Calculated properties

Calculations on zincblende SnGe ((001) biaxial strain, ε = -0.8%) with PBEsol yield a DOS near EF (about ±0.2 eV) of 0.043 states/eV per atom, a shear modulus (VRH average) of 30.92 GPa, a Hill-averaged Young's modulus of 78.18 GPa, an elastic strain energy of 1.160 meV per atom, a half-trace of the in-plane stress tensor (compression negative) of -0.751 GPa and a VRH Poisson's ratio of 0.264.
Experiment gives LaRbSe2 (R-3m) a = 4.431, c = 23.71 Å (153 K, diffraction). With PBEsol, we obtain for rhombohedral LaRbSe2 (R-3m) a D_calc of 4.809 g/cm3, a mean nearest-neighbor separation of 3.115 Å, a lattice constant a of 4.410 Å, a c-axis length of 23.51 Å and an average distance from the Se site to its 3 nearest neighbors of 3.003 Å.
With PBEsol, we obtain for orthorhombic InSc2YN4 (Cmmm) (remark: doubtful) a ⟨ε∞⟩ of 10.35 and a long-wavelength index of refraction (isotropic average) of 3.218.
In experiments on BN (F-43m), the volume is 5.91 Å³/atom (diffraction). Calculations on cubic boron nitride (F-43m) with SCAN yield a mean atomic volume of 5.9 Å3/atom.
With LDA, we obtain for Tl3TaS4 (I-43m) (remark: doubtful: it includes the strain energy of another functional's geometry) an E_form of -0.64 eV/atom.
With PBE0, we obtain for tetragonal rubidium azide (P4/mmm) (external pressure of 4 GPa) a calculated electronic band gap of 5.80 eV.
With LDA, we obtain for tetragonal Al2CuRu (P4/mmm) an E_form of -0.51 eV/atom.
Calculations on cubic NiScSb (F-43m) (fixed ScPdSb cell) with PBEsol yield a largest local magnetic moment (spin contribution) of 0.000 μ_B.